DFT results

MgCd3Zn2Te6 [P3m1, No. 156] was studied in PET-OMat-S (machine-learned potential), where its volume equals 33.8 Å³/atom.
HfTi2ZrO8 [Pmm2] was studied in PBEsol, where its volume equals 12.7 Å³/atom.
Within r2SCAN, ordered Hg0.5Zn0.5Al3 [P4/mmm, No. 123] (under biaxial strain of +1.2% in the (110) plane) is found to have a volume of 16.9 Å³/atom.
Within PBEsol, InVSe4 [P21/c] (-1% uniaxial strain along [010]) is found to have a volume of 21.0 Å³/atom.
Within SevenNet-0 (machine-learned potential), Ti2CrN3 [P-3m1, No. 164] (under uniaxial strain of +4.5% in the [0001] direction) is found to have a volume of 9.7 Å³/atom.
Within LDA, LiPdGa2 [Fm-3m, No. 225] (at a pressure of 15 GPa) is found to have a volume of 12.3 Å³/atom. When LiPdGa2 (Fm-3m) at ambient pressure is measured, the volume is 13.87 Å³/atom (diffraction).
Within PBEsol, CdMn2O3 [C2/m] (spins ferromagnetic) is found to have a volume of 11.5 Å³/atom.
Within PET-MAD-S 1.6 (machine-learned potential), SrPbHfTiO6 [Pmm2, No. 25] (under uniaxial strain of -1.2% in the [100] direction) is found to have a volume of 13.2 Å³/atom.
ReSTe [P63mc, No. 186] was studied in r2SCAN+D3(BJ)-ATM+SOC, where its volume equals 21.0 Å³/atom. As measured, ReSTe (F-43m) has a volume of 21.11 Å³/atom (296 K, diffraction).
Sn2CSe6 [C222] was studied in r2SCAN, where its volume equals 33.8 Å³/atom.
BiAlO3 [R3m, No. 160] (at a pressure of 5 GPa) was studied in PBEsol, where its volume equals 10.7 Å³/atom.
Within r2SCAN, BaCu2O2 [I41/amd, No. 141] (under biaxial strain of -4.5% in the (100) plane) is found to have a volume of 15.8 Å³/atom. In the lab, unstrained BaCu2O2 (I41/amd) shows a volume of 16.48 Å³/atom (diffraction).
Within MACE-MPA-0+D3(BJ) (machine-learned potential), ordered Ba0.5Sr0.5ZrO3 [Imm2, No. 44] is found to have a volume of 14.7 Å³/atom.
Within GFN1-xTB (tight binding), AlGa3O6 [Cm] (-1% uniaxial strain along [001]) is found to have a volume of 11.0 Å³/atom.
Hf5TiN6 [C2/m, No. 12] was studied in PBEsol, where its volume equals 11.0 Å³/atom.
Pt2NCl [P-4m2, No. 115] was studied in PET-OMAD-S (machine-learned potential), where its volume equals 15.0 Å³/atom.